Calculated properties

TaNi9Sb2 (P4/mmm) was studied in the RPA on the volume (on r2SCAN's orbitals), where its V_0 (RPA) equals 12.67 Å³/atom.

K2Ag3Pb2O6 (P-31m) was studied in the RPA on the volume (on r2SCAN's orbitals), where its V_0 (RPA) equals 16.88 Å³/atom.

ordered Mg0.5Hg0.5F2 (P2_1/c) was studied in the RPA on the volume (on r2SCAN's orbitals), where its V_0 (RPA) equals 12.51 Å³/atom.

Within the RPA on the volume (on PBEsol's orbitals), Na2MgCl4 (Pbam) is found to have a V_0 (RPA) of 21.89 Å³/atom.

Na2Zn2O3 (P4_32_12) was studied in the RPA on the volume (on PBEsol's orbitals), where its V_0 (RPA) equals 12.88 Å³/atom. Experimentally, Na2Zn2O3 (P21/c) has a volume of 12.91 Å³/atom (diffraction).

Within the RPA on the volume (on r2SCAN's orbitals), Ta3BeB3 (Cmcm) is found to have a V_0 (RPA) of 10.74 Å³/atom.

Within the RPA on the volume (on r2SCAN's orbitals), huanzalaite (magnesium tungsten oxide) is found to have a V_0 (RPA) of 10.89 Å³/atom. In experiments on it, the volume is 11.00 Å³/atom (diffraction).

Within the RPA on the volume (on r2SCAN's orbitals), ilmenite-type potassium metaantimonate is found to have a V_0 (RPA) of 15.23 Å³/atom. Experimentally, it has a volume of 15.11 Å³/atom (diffraction).

ilmenite-type ZnTiO3 (R-3) was studied in the RPA on the volume (on r2SCAN's orbitals), where its V_0 (RPA) equals 10.38 Å³/atom.

Within the RPA on the volume (on r2SCAN's orbitals), BeAl2SiN4 (Pc) is found to have a V_0 (RPA) of 9.43 Å³/atom.

InAsO4·H2O (P-1) was studied in the RPA on the volume (on r2SCAN's orbitals), where its V_0 (RPA) equals 10.90 Å³/atom.

Within the RPA on the volume (on r2SCAN's orbitals), CsAg3Se2 (C2/m) is found to have a V_0 (RPA) of 25.65 Å³/atom. In the lab, CsAg3Se2 (C2/m) shows a volume of 26.02 Å³/atom (diffraction).